First-principles data

Zr3Au2In [P4/mmm] / DFT (PBEsol) / enthalpy of formation -0.52 eV/atom
monoclinic CoPdSi2 [P2_1/m], 1 + 1 superlattice / SCAN / density of states within about 0.4 eV of the Fermi energy 0.266 states/eV per atom
orthorhombic V10PtRh [Pmmm], 1 + 1 superlattice / PET-OMat-S (machine-learned potential) / isotropic shear modulus μ (Hill approximation) 71.96 GPa / VRH Young's modulus 192.7 GPa / Poisson's ratio (Hill) 0.339 / longitudinal sound speed in the polycrystalline material 5.979 km/s / polycrystalline shear wave velocity 2.954 km/s / Debye temperature derived from elastic moduli 414.1 K
tetragonal ordered HfTa0.5Nb0.5Cr4 [P-4m2], 1 + 1 superlattice / WC / calculated energy gap 0.00 eV
SrCaAg2AsP [P-3m1], 2 + 2 superlattice / DFT-LDA / average volume per atom 21.5 Å³/atom
tetragonal Fe4MnCoPt4Ni2 [P4mm], 1 + 1 superlattice / DFT (PBEsol) / enthalpy of formation -0.09 eV/atom
tetragonal SrNi2GaSi [P4/nmm] / HSE06 hybrid DFT (remark: doubtful: it relaxed to a cell whose proportions differ from the given one's by over 8%) / density of states within about 0.4 eV of the Fermi energy 0.457 states/eV per atom
Sr2MnZnO2Se2 [P3m1] / r2SCAN meta-GGA (remark: doubtful: two programs disagree under PBEsol) / strong optical absorption onset E_onset at 10 μm⁻¹ 3.731 eV
Mn2CoIrPt4 [P4/mmm], 1 + 1 superlattice / WC / magnetization M 1.03 μ_B/atom
cubic magnesium telluride [Fm-3m] / HSE06 hybrid DFT / strong optical absorption onset E_onset at 10 μm⁻¹ 3.200 eV / optical reflectivity at a wavelength of 589 nm 24.97 % / RI at 589 nm 2.998 / extinction coefficient κ (λ = 589 nm) 0.000 / RI at 193 nm 1.925 / extinction coefficient κ (λ = 193 nm) 2.834
tetragonal RhAl2Cu2 [P4/m], 1 + 1 superlattice / BEEF-vdW / calculated energy gap 0.00 eV
Ba2LiCuAs2 [C2/m], 1 + 1 superlattice / PET-MAD-S 1.6 (machine-learned potential) / bulk modulus B0 35 GPa
tetragonal PtCu3 [I4/mmm] / LAK (remark: doubtful: it includes the strain energy of another functional's geometry) / enthalpy of formation -0.17 eV/atom [measured: PtCu3 (Pm-3m): formation enthalpy = -0.1119 eV/atom (powder, direct synthesis calorimetry)]
tetragonal ordered Zr0.5Ti0.5Nb2Cd [P-4m2], 1 + 1 superlattice / DFT (PBEsol) / density of states within about 0.4 eV of the Fermi energy 1.201 states/eV per atom / isotropic shear modulus μ (Hill approximation) 40.15 GPa / VRH Young's modulus 110.3 GPa / highest zone-center phonon frequency of the computed cell 268.8 cm⁻¹ / Poisson's ratio (Hill) 0.374 / longitudinal sound speed in the polycrystalline material 4.893 km/s
orthorhombic Ag2SiTeSe2 [Cmc2_1] / HSE06 hybrid DFT / median optical excitation energy 5.338 eV
orthorhombic TiRu2 [Cmmm] / optB88-vdW / density of states within about 0.4 eV of the Fermi energy 1.146 states/eV per atom
AlN [F-43m] / r2SCAN meta-GGA / ρ 3.269 g/cm³ / average nearest-neighbor distance ⟨dNN⟩ 1.891 Å / lattice parameter along the a axis 4.367 Å / mean separation ⟨d⟩ between aluminum and its 4 closest neighbors 1.891 Å [measured: a = 4.38 Å (zincblende); AlN (wurtzite, P63mc): density = 3.27 g/cm³ (ceramic)]
CdHgS2 [P4/mmm], 3 + 3 superlattice / CHGNet 0.3.0 (machine-learned potential) (remark: doubtful: it relaxed to a cell whose proportions differ from the given one's by over 8%) / average volume per atom 22.3 Å³/atom
rhombohedral NaTmS2 [R-3m] / HSE06 hybrid DFT / magnetization M 0.50 μ_B/atom
monoclinic Pt2Cu3Au3 [P2/m], 1 + 1 superlattice / WC / density of states within about 0.4 eV of the Fermi energy 0.369 states/eV per atom
tetragonal NiSiGe [P4/mmm], 2 + 2 superlattice / DFT (PBEsol) / density of states within about 0.4 eV of the Fermi energy 0.314 states/eV per atom / isotropic shear modulus μ (Hill approximation) 42.11 GPa / VRH Young's modulus 114.7 GPa / Poisson's ratio (Hill) 0.362 / longitudinal sound speed in the polycrystalline material 5.583 km/s / polycrystalline shear wave velocity 2.596 km/s
hexagonal NbIr3 [P6_3/mmc] / HSE06 hybrid DFT / density of states within about 0.4 eV of the Fermi energy 0.274 states/eV per atom
TaMoC2 [P-6m2], 2 + 2 superlattice / DFT (PBEsol) / average volume per atom 10.7 Å³/atom
trigonal Zr6SnPb [P-3m1], 2 + 2 superlattice / r2SCAN-L / density of states within about 0.4 eV of the Fermi energy 0.980 states/eV per atom
orthorhombic TaNiPt [Amm2], 1 + 1 superlattice / SevenNet-l3i5 (machine-learned potential) / enthalpy of formation -0.55 eV/atom
tetragonal ZrNbGa [P4/nmm] / r2SCAN meta-GGA / enthalpy of formation -0.51 eV/atom
tetragonal CoAlGe [P4/nmm] / SOGGA11 / enthalpy of formation -0.44 eV/atom
hexagonal CsZnP [P6_3/mmc] / DFT (PBEsol) / ρ 4.629 g/cm³ / average nearest-neighbor distance ⟨dNN⟩ 2.802 Å / lattice parameter along the a axis 4.073 Å / c-axis lattice parameter 11.45 Å / mean separation ⟨d⟩ between phosphorus and its 3 closest neighbors 2.352 Å
cubic perovskite CaNbO3 [Pm-3m] / DFT (PBEsol) / calculated energy gap 0.00 eV
monoclinic Pt3PdCoNiGe6 [Pm] / HSE12s / average volume per atom 14.6 Å³/atom
tetragonal AgCu2InBi2 [P-4m2] / PET-OMat-S (machine-learned potential) / average volume per atom 22.9 Å³/atom
tetragonal BaWNiAs2 [I-4m2] / SevenNet-0 (machine-learned potential) / enthalpy of formation -0.51 eV/atom